Calculated properties

Within r2SCAN meta-GGA, ordered Cd0.5Hg0.25Zn0.25Te (space group P3m1, #156) is found to have a heat of formation of -0.5 eV atom⁻¹.

MgMo2Se4 (space group Fd-3m, #227) was studied in r2SCAN meta-GGA (remark: not the ground state; doubtful: the cells may be in different spin or electronic states, so their differences needn't come from the stated change), where its heat of formation equals -0.7 eV atom⁻¹.

Hf2As2Se (space group P-3m1, #164) was studied in PET-MAD-S 1.6 (machine-learned potential), where its heat of formation equals -0.8 eV atom⁻¹.

Within MACE-MPA-0 (machine-learned potential), ZrCoZn (space group Cmcm) (+1.6% uniaxial strain along [001], other dimensions held) is found to have a strain energy per atom of 2.686 meV per atom and a uniaxial stress (+ tensile, − compressive) of 3.381 GPa.

Within r2SCAN meta-GGA, YLu3C2F4 (space group Cm) (remark: doubtful: two programs disagree under PBEsol) is found to have a lattice constant a of 14.90 Å and an angle β between the conventional lattice vectors a and c of 97.81 degrees.

Pb3SeTe2 (space group Immm) (+2% biaxial strain in the (001) plane, other dimensions held) was studied in SevenNet-l3i5 (machine-learned potential), where its strain energy per atom equals 7.387 meV per atom and its direction-averaged in-plane stress σ_ip (positive for tension) equals 1.682 GPa.

Experimentally, unstrained CeCuGe (P63/mmc) has an ordered moment of 1.11 μB (for Ce, 1.5 K, neutron powder diffraction). Within r2SCAN meta-GGA, CeCuGe (space group P63/mmc, #194) (biaxially strained by +1.6% in the (0001) plane) (remark: doubtful: the run may have ended in a false, metastable or unconverged electronic or spin state) is found to have a density of states N(E) averaged over approximately E_F ± 0.2 eV of 1.107 states/eV per atom, a spin polarization near E_F of 90.96 %, a largest atomic spin magnetic moment of 0.907 Bohr magnetons, a strain energy per atom of 46.49 meV per atom and a direction-averaged in-plane stress σ_ip (positive for tension) of 3.337 GPa.

Within r2SCAN+rVV10, Ca3InO (space group Pm-3m, #221) is found to have a density of states N(E) averaged over approximately E_F ± 0.2 eV of 0.645 states/eV per atom.